Simulation summary

Compound  Space group  Case  measured  Theory  Remark  Result
In4PSb3  Amm2, no. 38  -  -  r2SCAN meta-GGA  -  volumetric mass density 5.428 g cm⁻³; average nearest-neighbor distance 2.706 angstrom; a 4.519 angstrom; unit-cell edge length b 9.051 angstrom; c lattice constant 12.80 angstrom; In-site bond length averaged over the 4 nearest neighbours 2.772 angstrom
Zn2KBO3Cl2  R32, no. 155  under biaxial strain of +1.5% in the (0001) plane, other dimensions fixed  -  SevenNet-l3i5 (machine-learned potential)  -  lowest zone-centre optic mode frequency (negative when imaginary) 42.29 cm-1
CdBaTe2  I-4m2, no. 119  -  -  SCAN+rVV10  -  volume per atom 35.5 Å³ per atom
LaSbS2F2  Pmn21, no. 31  -  -  r2SCAN+D3(BJ)  -  calculated minimum direct band gap 2.140 eV
Hg2SiSe2S2  P1, no. 1  -  -  LMBJ  -  electron band mass 0.26 mₑ
Ag2InGaGeO6  C2  -  -  B3LYP  -  polycrystalline shear modulus in the Voigt-Reuss-Hill approximation 36.11 GPa; isotropic Young's modulus in the Voigt–Reuss–Hill (VRH) scheme 97.18 GPa; maximum zone-centre phonon frequency ω_max of the modelled cell 642.0 cm-1; ΔE_mix vs. C2/m Ag2In2GeO6 and C2/m Ag2Ga2GeO6 15.04 meV atom⁻¹; polycrystalline Poisson's ratio ν (Hill average) 0.346; polycrystalline longitudinal elastic wave velocity vl 5.025 km/s
AlMoOCl4  C2/m, no. 12  -  -  r2SCAN+rVV10  doubtful  maximum atom-resolved spin moment 0.818 μB
Al4GaN5  Immm, no. 71  -  -  SCAN+rVV10  -  volume per atom 8.4 Å³ per atom
PtCa4  Pm-3m, no. 221  -  -  LAK  -  calculated band-gap energy 0.00 eV
MoP2  Cmc21, no. 36  (100) plane strained biaxially by +2%  -  DFT-LDA  -  lowest zone-centre optic mode frequency (negative when imaginary) 212.3 cm-1
Ag3Nb  P4/nmm, no. 129  -  -  HSE06 hybrid DFT  -  calculated band-gap energy 0.00 eV
Ti4Ag  I4/mmm, no. 139  under +1.5% shear between [100] and [001]  -  r2SCAN meta-GGA  without LO-TO splitting  top zone-centre optical mode 250 cm-1
SnCu2Ca  R-3m, no. 166  -  -  LDA (VWN)+SOC  -  average DOS within approximately ±0.2 eV of the Fermi level 0.268 states/eV per atom
Bi2ZnMgLi2  P-4m2, no. 115  with the lattice vectors of Li2MgZnSb2  -  HSE06 hybrid DFT  -  calculated minimum direct band gap 0.662 eV
Zr3Pt2RhZn3  P-62m  -  -  DFT (PBEsol)  without LO-TO splitting  top zone-centre optical mode 217 cm-1
Co3Ni2Pt  P4/mmm, no. 123  -  -  DFT-LDA  -  net magnetic moment μ 1.11 μ_B/atom
AlZr3  P63/mmc  -  -  SG4  -  ΔHf -0.30 eV/atom
Al2TiHf3C2  P3m1, no. 156  -  -  HSE06 hybrid DFT  -  volume per atom 15.9 Å³ per atom
Mg2GeSiAs4  I-4, no. 82  -  -  SevenNet-l3i5 (machine-learned potential)  -  lowest zone-centre optic mode frequency (negative when imaginary) 66.39 cm-1
NaK2P  F-43m, no. 216  -  -  DFT (PBEsol)  -  stiffness matrix element C44 7.71 GPa; polycrystalline Poisson's ratio ν (Hill average) 0.341; polycrystalline longitudinal elastic wave velocity vl 3.838 km/s; transverse wave speed cT in a polycrystalline solid 1.887 km/s; Debye characteristic temperature from elastic data 211.6 K
Rb2GaF5  P4/mmm  -  -  PBEsol+D3(BJ)  -  electron band mass 0.59 mₑ
BaSrZn2O2S2  P3m1  -  -  r2SCAN+D3(BJ)  without LO-TO splitting  top zone-centre optical mode 618 cm-1
Mn2CoB2  Cmmm  -  -  r2SCAN+rVV10  -  ΔHf -0.42 eV/atom
Al3Sc4  P6/mmm, no. 191  -  -  HSE06 hybrid DFT  -  bulk elastic modulus 74 GPa
Hf3TaCN3  Pm-3m  -  -  DFT (PBEsol)  -  bulk elastic modulus 298 GPa
Nb2Hf2CN3  Cmmm, no. 65  -  -  MACE-MPA-0 (machine-learned potential)  without LO-TO splitting  top zone-centre optical mode 564 cm-1
Co2Cr  P63/mmc, no. 194  -  -  PBEsol+SOC  -  average DOS within approximately ±0.2 eV of the Fermi level 1.101 states/eV per atom
GaAgO2  I-42d, no. 122  under uniaxial strain of +2.4% in the [110] direction  unstrained GaAgO2 (β, Pna21): band gap 2.1 eV  HSE06 hybrid DFT  -  calculated minimum direct band gap 1.802 eV; energy difference ΔE with respect to the unstrained lattice 1.832 meV atom⁻¹; uniaxial stress (+ tensile, − compressive) 1.744 GPa
PtMo4  R-3m, no. 166  -  -  r2SCAN meta-GGA  -  lowest zone-centre optic mode frequency (negative when imaginary) 105.4 cm-1
CuPdPtHf  I-4m2, no. 119  under biaxial strain of +2.4% in the (001) plane, other dimensions fixed  -  r2SCAN meta-GGA  -  average DOS within approximately ±0.2 eV of the Fermi level 0.370 states/eV per atom; mean magnitude of the group velocity on the Fermi surface 5.588 10⁵ m/s; energy difference ΔE with respect to the unstrained lattice 21.88 meV atom⁻¹; average in-plane normal stress (+ tensile, − compressive) 8.903 GPa
hexagonal ZrO  P-62m  -  ZrO (Fm-3m): volume 12.33 Å³/atom (diffraction)  optB88-vdW  -  volume per atom 13.0 Å³ per atom
NbTaSr2O7  Cm, no. 8  (001) plane strained biaxially by -3%  -  HSE06 hybrid DFT  -  calculated minimum direct band gap 5.939 eV